First-principles data

r²SCAN gives SrMgRh₂Ge₂ in P-3m1, No. 164 a product of resistivity and electron mean free path along the c direction of 32.34 10⁻¹⁶ Ω m².
GGA-PBEsol gives wurtzite InBi (remark: without LO-TO splitting) a highest optical phonon frequency at Γ of 146 1/cm.
r2SCAN+rVV10 gives moganite (SiO2) in C2/c a V/N of 12.1 Å³/atom. As measured, SiO2 (C2/c) has a volume of 12.67 Å³/atom (298 K, diffraction).
r²SCAN gives wurtzite MgSe in P6₃mc, No. 186 ([11-20] axis strained uniaxially by +1.5%) a unit cell dimension a of 4.211 Å, a lattice parameter c of 6.778 Å, a theoretical density of 3.260 g/cm³, an average nearest-neighbour interatomic distance of 2.571 Å, a smallest first-neighbour distance of selenium of 2.571 Å and a maximum first-shell Se–neighbour separation r_max of 2.578 Å. Experimentally, unstrained MgSe (cubic) has a density of 4.2 g/cm³. Experimentally, unstrained MgSe (hexagonal, P63mc) has a = 4.145, c = 6.723 Å.
vdW-DF2 gives MoCu₄ in I4/m, No. 87 a V/N of 14.0 Å³/atom.
r²SCAN gives KLaIn₂Br₆ in R3, No. 146 a V/N of 40.1 Å³/atom.
DD-r2SCANH+SOC gives LiRhS₂ in P-3m1, No. 164 (strained +4.5% in shear between [0001] and [1-100]) a calculated electronic band gap of 1.62 eV.
PET-OMat-S (machine-learned potential) gives TaNb₂C₂ in P4/mbm, No. 127 a V/N of 12.4 Å³/atom.